First-principles data

crystal, space group, case, theory, remark, result, measured
LaSeCl (100) surface, Pnma, 18.8 Å film, DFT-LDA, -, ionization energy 5.98 eV, -
PdNb₂Se₃S₃, Cm, -, PET-MAD-S 1.6 (machine-learned potential), doubtful: it includes the strain energy of another functional's geometry, formation energy -0.90 eV per atom, -
NbS, P3̄m1, -, SG4, -, density of states within about 0.4 eV of the Fermi level 0.602 states/eV per atom, -
NbMoSeTe3, P3m1, "Sb substituting for Nb, 1 in 4", DFT-LDA, -, density of states within about 0.4 eV of the Fermi level 0.383 states/eV per atom; net spin moment of the cell 0.001 μB; largest spin moment on one atom 0.000 μB, -
FeCoPt3Ni4, Cm, -, r²SCAN, -, formation energy -0.16 eV per atom, -
TaSi₂, P3₂12, "Au incorporated on the Si sublattice, 1 in 18", WC, -, density of states within about 0.4 eV of the Fermi level 0.282 states/eV per atom, -
ZrTaO₄ (001) surface, P2₁/c, 7.9 Å film, GGA-PBEsol, -, surface energy 1.42 J/m², -
Ba₄IrS₆, R3̄c, -, MACE-MPA-0 (machine-learned potential), -, volume 28.0 Å³ per atom, -
ScGeO, P4/nmm, "(100) surface, 7.4 Å film", mBEEF, -, work function 4.10 eV, -
rhombohedral perovskite LaAlO₃, -, "Pb incorporated on the Al sublattice, 25% Pb", HSE, -, calculated widest gap near the Fermi level 2.061 eV; calculated gap between filled and empty levels 0.755 eV; net spin moment of the cell 1 μB; largest spin moment on one atom 0.232 μB, "undoped LaAlO3 (R-3c): band gap = 5.6 eV (single crystal, optical measurement)"
Pb₅SSe₄, I4/m, -, N12, -, electron effective mass 0.14 electron masses, -
NbPd₂, I4/mmm, -, SevenNet-l3i5 (machine-learned potential), -, formation energy -0.41 eV per atom, -